1. Na3Sn2ClF6 (space group R-3c), r2SCAN-optimized structure: HISS calculated bandgap energy 4.62 eV [lab value: band gap = 3.88 eV (UV-vis-NIR diffuse reflectance)]
2. Zn3As2 (zinc arsenide) (space group P42/nmc), r2SCAN-optimized structure: HSE06 calculated bandgap energy 0.62 eV [lab value: Zn3As2 (phase not stated): band gap = 0.9 eV]
3. Na6Si3OS8 (space group P21/c): PBE0 calculated bandgap energy 5.26 eV [lab value: Na6Si3OS8 (monoclinic): band gap = 3.57 eV]
4. Cs2Cd3Te4 (space group Ibam), geometry from r2SCAN plus rVV10 nonlocal correlation: r²SCAN+rVV10's gap plus its shift to 300 K, by r²SCAN's harmonic phonons, and in part a learned potential's expansion of a structure that it relaxed and DFT didn't calculated bandgap energy 1.88 eV [lab value: band gap = 2.45 eV (direct)]